DFT results

compound; symmetry; case; measured; functional; cell volume per atom [Å³/atom]
Na2BaSrAs2; P-4m2; -; -; PBEsol+D3; 31.7
monoclinic AlGaIn2P3Sb; Cm; -; -; HSE06; 25.0
fluorite-type CoSi2; Fm-3m; -; volume = 12.87 Å³/atom (diffraction); GFN1-xTB (tight binding); 13.7
tetragonal PdTa; P4/nmm; +0.8% [100] uniaxial strain; -; PBEsol; 16.1
orthorhombic AuLa2; Immm; -; -; r2SCAN+SOC; 32.4
cubic double perovskite BiCl6Cs2In; -; -; -; HSE06; 37.4
rhombohedral Be6CdS7; R3m; -; -; HSE06; 15.6
ScAuGe; P63mc; +0.5% uniaxial strain along [11-20]; unstrained ScAuGe (P63mc): volume = 18.34 Å³/atom (diffraction); HSE06; 18.6
monoclinic AcRb2Te4Y; P2/m; -; -; PET-MAD-S 1.6 (machine-learned potential); 40.3
Zn8SeTe7; P3m1; -2% biaxial strain in the (10-10) plane; -; r²SCAN; 27.2
orthorhombic Al2B2GaN5; Imm2; P = 2 GPa; -; r²SCAN; 8.6
CaRhN; P4/mmm; -; -; r2SCAN-L; 16.1